Simulation summary

* tetragonal SrPdCl<sub>4</sub> [I4/mcm]: TM formation energy -1.6 eV per atom
* trigonal Li<sub>2</sub>InO<sub>2</sub>F [P-3m1]: DFT (r2SCAN) formation energy -2.4 eV per atom
* MgCdZn2Te2S2 [P2]: DFT (PBEsol) formation energy -0.7 eV per atom
* monoclinic BaSrBi<sub>10</sub> [C2/m]: hybrid DFT (HSE06) formation energy -0.3 eV per atom
* Sr2SnO3Se [Ama2]: hybrid DFT (HSE06) formation energy -2.1 eV per atom
* tetragonal YAg<sub>2</sub> [I4/mmm]: DFT (PBEsol) formation energy -0.3 eV per atom [measured: formation enthalpy -79.8 kJ/mol, or -0.2757 eV/atom (high-temperature direct synthesis calorimetry)]
* tetragonal LaYCu<sub>2</sub> [P4/mmm]: optPBE-vdW formation energy -0.2 eV per atom
* Ti2Ge [P-62m]: LAK (remark: doubtful: it includes the strain energy of another functional's geometry) formation energy -0.6 eV per atom
* ZnCdAt4 [I-4], 1 + 1 superlattice: PBEsol+SOC (remark: doubtful: it includes the strain energy of another functional's geometry) formation energy -0.3 eV per atom
* trigonal Ca<sub>2</sub>SF<sub>2</sub> [P-3m1]: PET-MAD-S 1.6+D3(BJ) (machine-learned potential) formation energy -3.6 eV per atom
* AgLaTe2 [R-3m]: hybrid DFT (HSE06) (remark: doubtful: it includes the strain energy of another functional's geometry) formation energy -1.1 eV per atom
* triclinic Sn<sub>3</sub>Se<sub>3</sub>S<sub>2</sub>Te [P1]: r2SCAN+rVV10 formation energy -0.4 eV per atom